With r²SCAN+D3, we obtain for γ-CuBr [F4̄3m, No. 216] (remark: of the electrons alone, at long wavelengths) an optical refractive index of 2.26 and an optical birefringence of 0.000. Measurements on CuBr (F-43m) find a refractive index of 2.116 (at 589 nm).
With HSE, we obtain for wolframite-type MnMoO₄ (remark: of the electrons alone, at long wavelengths) an optical refractive index of 2.27 and an optical birefringence of 0.218. When MnMoO4 (C2/m) is measured, the refractive index is 2.11 (mean index, strongly birefringent).
With r²SCAN with independent particles and G0W0's gap, at 589 nm, we obtain for zinc-blende BeTe (based on the r2SCAN crystal structure) an optical refractive index of 2.60 and an optical birefringence of 0.000. As measured, BeTe (F-43m) has a refractive index of 2.65 (at 589 nm).
With r²SCAN with independent particles and G0W0's gap, at 589 nm, we obtain for antifluorite Mg₂Sn [Fm3̄m, No. 225] (based on the r2SCAN crystal structure) an optical refractive index of 6.29 and an optical birefringence of 0.000. Experimentally, Mg2Sn (Fm-3m) has a refractive index of 4.2 (at 550 nm, approximate value).
Calculations on BaNd₂ZnO₅ [I4/mcm, No. 140] (lattice parameters and atomic positions from r2SCAN+rVV10) with r²SCAN (remark: of the electrons alone, at long wavelengths) yield an optical refractive index of 2.11 and an optical birefringence of 0.0220.
Calculations on zinc-blende GaP with PBE0 (remark: of the electrons alone, at long wavelengths) yield an optical refractive index of 2.96 and an optical birefringence of 0.000. As measured, GaP (F-43m) has a refractive index of 3.3 (at 650 nm).
With DFT-LDA, we obtain for zinc-blende AlAs (remark: of the electrons alone, at long wavelengths) an optical refractive index of 3.07 and an optical birefringence of 0.000. In the lab, it shows a refractive index of 3.1 (at 676.6 nm).
With HSE, we obtain for scheelite-type NaIO4 [I41/a] (remark: of the electrons alone, at long wavelengths) an optical refractive index of 1.65 and an optical birefringence of 0.0365. When it is measured, the refractive index is 1.743 (H0_4, tetragonal, at 589 nm, along c).